{"compound": "LuNi₂B₂C", "space_group": "I4/mmm", "method": "r²SCAN+D4", "net magnetic moment [μB/atom]": 0.00}
{"compound": "chalcopyrite CuGaS₂", "space_group": "I4̄2d", "method": "MS2", "calculated band gap [eV]": 1.05, "observed": "band gap 2.49 eV (chalcopyrite, direct)"}
{"compound": "InTe", "space_group": "Fm3̄m", "method": "AM05", "lattice constant a [Å]": 6.171, "observed": "a = 6.154 Å"}
{"compound": "BaLa2In2S7", "space_group": "Pbam", "method": "r²SCAN0", "calculated least direct gap [eV]": 3.22}